Computed values

RbZn4As3 (P4/mmm); r2SCAN (remark: without LO-TO splitting); top optical phonon 232 cm-1
GeSi₂O₆ (C222), (001) in-plane biaxial strain of +1.6%, no out-of-plane cell relaxation; PET-MAD-S 1.6 (machine-learned potential); energy relative to the unstrained cell 5.886 meV/atom; mean in-plane stress, positive in tension 3.977 GPa
HfZrSi₄ (C2/m); SevenNet-0 (machine-learned potential); shear modulus (Hill average) 60.16 GPa; Young's modulus (Hill average) 158.7 GPa; Poisson's ratio (Hill average) 0.319; longitudinal speed of sound in a polycrystal 5.973 km/s; transverse speed of sound in a polycrystal 3.077 km/s; elastic Debye temperature 401.8 K
FePS₄, sheet, at the lattice parameters of NiPS₄; HSE06; largest spin moment on one atom 1.137 μB
Sc5Al2P7 (C2/m), -2% biaxial strain in the (010) plane; PBEsol; density of states within about 0.4 eV of the Fermi level 0.167 states/eV per atom; energy relative to the unstrained cell 12.06 meV/atom; mean in-plane stress, positive in tension -5.642 GPa
NiSrOTe (Cmcm), at a pressure of 6 GPa; PBE (remark: doubtful: the average over energy may be far from the value at the Fermi level itself, and can even change the other way); density of states within about 0.2 eV of the Fermi level 0.323 states/eV per atom
ZnSiN2 (P3m1); WC; hole mass (harmonic mean over directions) 0.602 m_e
cadmium metastannate (CdSnO₃) (R32), (112̄0) biaxial strain, ε = +0.8%; PBEsol; mean electron mass 0.15 m_e
Ti₂CaBaO₆ (P4/mmm); r2SCAN; computed smallest direct gap 2.618 eV
Sn₃Au (Pm3̄m); r2SCAN; volume 24.4 Å³/atom
praseodymium oxychloride (PrOCl) (P4/nmm); PBE; density of states within about 0.2 eV of the Fermi level 3.844 states/eV per atom; spin polarisation near the Fermi level 100 %; largest spin moment on one atom 1.951 μB
ZnMg₂O₃ (P3m1), 17% unlike-species pairs, P3m1 ordering; PBEsol; volume 11.9 Å³/atom
NbTaIn₂P₄I₄, sheet; LDA; computed band gap 0.27 eV
4H-silicon carbide, ε_[112̄0] = -2%, uniaxial; GFN1-xTB (tight binding); computed smallest direct gap 3.035 eV; vs measured: unstrained SiC (3C, F-43m): smallest direct gap 6.0 eV (298 K)
Zr₂O₃S (Pmm2); PBE; computed band gap 1.84 eV
Ga2AlP3 (I-4m2), on the lattice of Ga2AlAs3; r2SCAN; computed smallest direct gap 1.727 eV
Si₄Ge₂CSn (P3m1), 31% unlike-species pairs, P3m1 ordering; GFN1-xTB (tight binding); density of states within about 0.4 eV of the Fermi level 0.206 states/eV per atom
YSc2GaN4 (P1); PBEsol; density 5.345 g/cm³; mean distance to the nearest neighbour 2.131 Å; lattice constant a 5.563 Å; lattice constant b 6.408 Å; lattice constant c 6.445 Å; mean distance from the Ga site to its first shell of neighbours 2.143 Å
Zn₂SSe (P6₃mc); PBEsol; computed band gap 1.45 eV
AlIn₄P₄As (Cm); PBE0; computed smallest direct gap 1.998 eV
Sc₅GaN₆ (P6̄m2), under uniaxial strain of +3% in the [0001] direction, other dimensions fixed; HSE06; computed smallest direct gap 2.245 eV
rock-salt SnS (Fm-3m); LDA; shear modulus (Hill average) 37.34 GPa; Young's modulus (Hill average) 93.75 GPa; elastic constant C11 163.5 GPa; elastic constant C12 14.03 GPa; elastic constant C44 22.53 GPa; Poisson's ratio (Hill average) 0.255; vs measured: SnS (Pnma): shear modulus 23.11 GPa (polycrystal, 97% dense, ultrasonic speeds), Young's modulus 39.6 GPa (ultrasonic pulse echo), Poisson's ratio 0.37 (ultrasonic pulse echo)
SnHf₂SiO₈ (I4̄m2), (001) biaxial strain, ε = +1%; PBE0; computed band gap 6.18 eV
SnSe, sheet; optB86b-vdW; ionization energy 4.38 eV